DFT results

r²SCAN gives Cu2HgGeS2Te2 in C2 a G_VRH of 25.21 GPa, an E_VRH of 66.51 GPa, an isotropic Poisson ratio (VRH) of 0.319, a polycrystalline P-wave velocity of 3.905 km s⁻¹, a transverse elastic wave velocity in the polycrystal of 2.012 km s⁻¹ and a ΘD (elastic) of 232.6 K.
r²SCAN+D4 gives CaIn2O4 in Cmcm (+1.5% biaxial strain in the (100) plane, other dimensions held) a calculated band gap of 2.25 eV. Experiment gives unstrained CaIn2O4 (Pnma) a band gap of 3.2 eV (powder, approximate, RuO2-loaded photocatalyst).
LDA+U gives Er1 Pd1 Sb1 in No. 216 a magnetic moment per atom of 0.99 Bohr magnetons per atom.
r²SCAN+rVV10 predicts that graphite (C) in No. 194 (under uniaxial strain of +2% in the [1-100] direction) has an average transverse strain of -0.062 %.
PBEsol predicts that wurtzite MgTe in P63mc has a Γ-point frequency of the computational cell's topmost phonon branch of 261.1 cm⁻¹.
HSE06 predicts that ZrTaP in P-62m has an electronic density of states near the Fermi level (within about 0.2 eV) of 0.659 states/eV per atom.
r²SCAN+rVV10 gives F1 K2 O2 Ru1 in No. 164 a magnetic moment per atom of 0.17 Bohr magnetons per atom.
HSE06 predicts that zinc-blende SiGe in F-43m has a calculated band gap of 1.09 eV. Experimentally, Si0.5Ge0.5 (alloy, amorphous) has an optical gap of 1.45 eV (film, hydrogenated a-Si,Ge:H, about 50 at.% Ge, glow discharge, Tauc plot).
PET-MAD-S 1.6 (machine-learned potential) gives P2 Sc1 Ta1 Ti2 in No. 107 a G_VRH of 82.50 GPa, an E_VRH of 208.2 GPa, an elastic modulus C11 of 218.0 GPa, an elastic modulus C12 of 119.1 GPa, an elastic modulus C13 of 86.56 GPa and an elastic modulus C33 of 295.9 GPa.
PBEsol gives Be2CdZn2S5 in R3m (+2% biaxial strain in the (11-20) plane) a mean atomic volume of 18.6 A^3/atom.
r²SCAN+rVV10 gives Ge2 S1 Te1 in No. 31 a lowest zone-center optical phonon frequency (negative if imaginary) of 32.37 cm⁻¹.
HSE06 gives H1 Li1 in No. 160 (biaxially strained by -4.5% in the (0001) plane) a mean atomic volume of 7.3 A^3/atom. As measured, unstrained H1 Li1 (Fm-3m) has a volume of 8.45 Å³/atom (diffraction).
PET-MAD-S 1.6 (machine-learned potential) predicts that Ba1 La2 Se3 in No. 164 (sheared by +1.2% between the [11-20] and [0001] axes) has a lowest zone-center optical phonon frequency (negative if imaginary) of 69.02 cm⁻¹.
r²SCAN predicts that Al5 As1 Sb4 in No. 160 (biaxially strained by -2.4% in the (0001) plane) has a mean atomic volume of 27.2 A^3/atom.
PBEsol gives Mg2Sc2Cu3Zn in P-4m2 (remark: without LO-TO splitting) a highest optical phonon frequency at Γ of 282 cm⁻¹.
PBEsol predicts that Ge1 O8 Sn1 Zr2 in No. 82 has a mean atomic volume of 10.9 A^3/atom.
r²SCAN+rVV10 gives Bi2 Ge1 Sn1 Te5 in No. 160 (under uniaxial strain of +2.4% in the [1-100] direction) a lattice parameter a of 4.396 angstrom, a cell parameter along the c axis of 54.48 angstrom, a mass density of 6.921 g/cm^3, a mean NN distance of 3.004 angstrom, a shortest center-to-vertex distance in the Sn coordination polyhedron of 2.964 angstrom and a maximum distance from Sn to its first-shell neighbors of 2.992 angstrom.
PBEsol gives Cd1 Ge1 In4 O8 in No. 160 a mean atomic volume of 13.8 A^3/atom.
r²SCAN gives Cu1 H3 Sr1 in No. 36 (at a pressure of 5 GPa) a calculated band gap of 1.51 eV.
r²SCAN predicts that Ca1 S2 Sr1 in No. 166 has a calculated lowest direct bandgap of 3.474 eV.
r²SCAN predicts that Ge2 Hf1 Ta2 Zr1 in No. 107 has a lattice parameter a of 3.864 angstrom, a cell parameter along the c axis of 14.81 angstrom, a mass density of 11.67 g/cm^3 and a mean NN distance of 2.768 angstrom.
PBEsol gives Na2AlI3 in Immm (remark: doubtful: it relaxed to a cell whose proportions differ from the given one's by over 8%) an orientationally averaged electronic relative permittivity εr,∞ of 5.710 and an orientationally averaged refractive index in the long-wavelength limit of 2.390.
PBEsol gives Bi2 Ca1 Cd1 Cs2 in No. 115 a lowest zone-center optical phonon frequency (negative if imaginary) of 41.71 cm⁻¹, an average κL at 300 K of 1.023 W m-1 K-1, a lattice thermal conductivity perpendicular to the c axis at 300 K of 1.273 W m-1 K-1, a c-axis lattice thermal conductivity at 300 K of 0.524 W m-1 K-1 and an average lattice thermal conductivity of the isotopically pure crystal at 300 K of 1.028 W m-1 K-1.
r²SCAN predicts that Hg2 S5 Sn2 Zn1 in No. 160 has an E_form of -0.32 eV atom⁻¹.